{"formula": "orthorhombic Cd2ZnGa3As3S3", "sg": "Pmm2", "xc": "HSE06", "calculated smallest valence-to-conduction band separation at the same k-point [eV]": 1.28, "density ρ [g/cc]": 4.89, "formation energy ΔE_cp relative to the most competing phases [meV atom⁻¹]": 30}
{"formula": "GdCr2SbO6", "sg": "Pc", "xc": "HSE06", "calculated smallest valence-to-conduction band separation at the same k-point [eV]": 3.53, "calculated E_gap with SO coupling [eV]": 3.35}
{"formula": "cubic BaSrMgIrO6", "sg": "F-43m", "xc": "HSE06", "calculated smallest valence-to-conduction band separation at the same k-point [eV]": 1.71}
{"formula": "trigonal cesium lithium scandium fluoride (Cs3Li2ScF8)", "sg": "P-3m1", "xc": "HSE06", "calculated smallest valence-to-conduction band separation at the same k-point [eV]": 8.00}
{"formula": "AlSi2ON3", "sg": "P63/m", "xc": "HSEsol", "calculated smallest valence-to-conduction band separation at the same k-point [eV]": 4.76, "density ρ [g/cc]": 3.17, "formation energy ΔE_cp relative to the most competing phases [meV atom⁻¹]": 41, "observed": "band gap 6.2 eV (beta-sialon, ceramic), density 3.112 g/cm³ (β, calculated from lattice parameters)"}
{"formula": "orthorhombic gadolinium niobium oxide (GdNbO3)", "sg": "Pca2_1", "xc": "HSE06", "calculated smallest valence-to-conduction band separation at the same k-point [eV]": 2.23, "calculated E_gap with SO coupling [eV]": 2.21}
{"formula": "BePdSe2", "sg": "P42/mmc", "xc": "HSE06", "calculated smallest valence-to-conduction band separation at the same k-point [eV]": 1.80, "calculated E_gap with SO coupling [eV]": 1.12}
{"formula": "cubic Ca3Ga2Si3O12", "sg": "Ia-3d", "xc": "HSE06", "calculated smallest valence-to-conduction band separation at the same k-point [eV]": 6.44}